With r²SCAN, we obtain for NaLiCO3 [C2/m, no. 12] (remark: doubtful: it includes the strain energy of another functional's geometry) an E_f of -1.87 eV/atom. Calculations on rock-salt BN with LDA yield an average volume per atom of 5.2 A^3/atom. As measured, BN (F-43m) has a volume of 5.91 Å³/atom (diffraction). Calculations on a (110)-oriented slab of AuPt (about 8 Å thick) with LDA yield a vacuum work function of 5.81 eV. With PET-OMAD-S (machine-learned potential), we obtain for ordered Ta0.5Nb0.5 [Pm-3m, no. 221] a Voigt–Reuss–Hill shear modulus of 20.14 GPa, an isotropic Young's modulus in the Voigt–Reuss–Hill (VRH) scheme of 57.98 GPa, an enthalpy of mixing ΔH_mix with respect to pure Im-3m tantalum and Im-3m niobium of 2.624 meV per atom, a polycrystalline Poisson's ratio ν (Hill average) of 0.440, a speed of sound (longitudinal, polycrystalline) of 3.800 km/s and an isotropic aggregate V_S of 1.249 km/s.